DFT results

| crystal | space group | system | functional | remark | result | measured |
|---|---|---|---|---|---|---|
| Hf2RuIr | Fm-3m | - | TASK | - | average DOS within approximately ±0.2 eV of the Fermi level 0.820 states/eV per atom; average electron speed at the Fermi level 4.348 10⁵ m/s | - |
| ZnInGaSe3Te | P1 | [100] axis strained uniaxially by +1.2% | PET-OMAD-S (machine-learned potential) | - | total energy per atom referenced to zero strain 0.378 meV per atom; σ (uniaxial, tension positive) 0.383 GPa | - |
| LaScAl2O6 | R32 | - | GGA-PBEsol | - | volume per atom 10 A^3/atom | - |
| NbV5 | P-3m1 | uniaxial [0001] strain of +2%, laterally clamped | r²SCAN | - | average DOS within approximately ±0.2 eV of the Fermi level 1.622 states/eV per atom; total energy per atom referenced to zero strain 4.019 meV per atom; σ (uniaxial, tension positive) 4.254 GPa | - |
| ordered SnHg0.5Zn0.5S2 | R3m | - | r²SCAN | - | ΔH_f -0.4 eV atom⁻¹ | - |
| LiPt3 | Pm-3m | - | HSE | - | computed band gap 0.0 eV | - |
| Pd3Ag2Pb | Cmmm | - | HSE | - | computed band gap 0.0 eV | - |
| pyrochlore Bi2Ir2O7 | - | +0.75% biaxial strain parallel to (111) | DFT-LDA | - | computed band gap 0.0 eV | unstrained Bi2Ir2O7 (Fd-3m): band gap = 0 eV (a metal, no gap) |
| ordered BeSn0.5Ge0.5P0.5As1.5 | P1 | at 1.5 GPa | HSE | - | volume per atom 20 A^3/atom | - |
| Ag4AlGa3Se8 | C2 | - | HSE | - | ΔH_f -0.6 eV atom⁻¹ | - |
| KCaNb2O6 | Cmmm | - | r²SCAN | - | a 7.916 angstrom; lattice parameter b 8.006 angstrom; unit-cell parameter c 3.998 angstrom; crystal density 4.731 g cm⁻³; average nearest-neighbor distance ⟨d_NN⟩ 2.132 angstrom | - |
| Pt3ZnPbSb | Cm | - | r²SCAN | - | average DOS within approximately ±0.4 eV of the Fermi level 0.348 states/eV per atom; ΔE relative to the Amm2 configuration -8.968 meV per atom | - |
| IrRu | I41/amd | - | GGA-PBEsol | - | average DOS within approximately ±0.2 eV of the Fermi level 0.895 states/eV per atom; average electron speed at the Fermi level 6.622 10⁵ m/s | - |
| Ta8Nb3 | C2/m | -1% biaxial strain in the (001) plane | r²SCAN | - | longest Nb bond length in the first coordination shell 2.890 angstrom; strain along the (001) plane normal 1.151 % | - |
| SrInAlF6 | P312 | on the lattice of CaInAlF6 | GGA-PBEsol | - | C11 71.18 GPa; C12 74.12 GPa; C13 33.14 GPa; C33 34.80 GPa; C44 10.41 GPa | - |
| Cu2TiN2 | P-3m1 | - | HSE | - | C33 197.1 GPa; C44 83.97 GPa; VRH Poisson's ratio 0.271; longitudinal wave speed c_L in a polycrystal 6.740 km/s; speed of sound (shear waves, polycrystal) 3.776 km/s; Debye temperature from elastic constants 577.4 K | - |
| MnCu2Zn | P4/mmm | -0.5% biaxial strain parallel to (001) | GGA-PBEsol | - | a 2.637 angstrom; unit-cell parameter c 6.964 angstrom; crystal density 8.484 g cm⁻³; average nearest-neighbor distance ⟨d_NN⟩ 2.551 angstrom; distance from manganese to the closest atom in its first coordination shell 2.552 angstrom; longest Mn bond length in the first coordination shell 2.637 angstrom | - |
| TaPt2S2Se4 | P3m1 | [11-20] axis strained uniaxially by +2% | r2SCAN+D3(BJ) | - | a 3.594 angstrom; unit-cell parameter c 16.93 angstrom; crystal density 8.236 g cm⁻³; average nearest-neighbor distance ⟨d_NN⟩ 2.483 angstrom; distance from platinum to the closest atom in its first coordination shell 2.404 angstrom; longest Pt bond length in the first coordination shell 2.496 angstrom | - |
| CoNi4 | I4/m | - | MACE-MPA-0 (machine-learned potential) | - | ΔH_f 0.0 eV atom⁻¹ | - |
| ordered Zr0.5Ti0.5Se1.5Te0.5 | Cm | -3% biaxial strain parallel to (100) | DFT-LDA | - | average DOS within approximately ±0.2 eV of the Fermi level 0.275 states/eV per atom | - |
| TaPt2Pd | Pmmn | - | vdW-DF | - | average DOS within approximately ±0.2 eV of the Fermi level 0.449 states/eV per atom | - |
| ordered Hf0.6Ti0.4Se1.8Te0.2 | P3m1 | [11-20] axis strained uniaxially by -4.5% | r2SCAN+rVV10 | doubtful: the average over energy may be far from the value at the Fermi level itself, and can even change the other way | average DOS within approximately ±0.4 eV of the Fermi level 0.205 states/eV per atom | - |
| ilmenite-type ZnSnO3 | - | - | WC | - | computed band gap 1.4 eV | optical gap = 3.7 eV (at an unstated temperature, by optical absorption) |
| Sr2CoB2O6 | C2/m | -1.5% biaxial strain parallel to (001) | HSE | - | largest atomic spin magnetic moment 2.732 μ_B | - |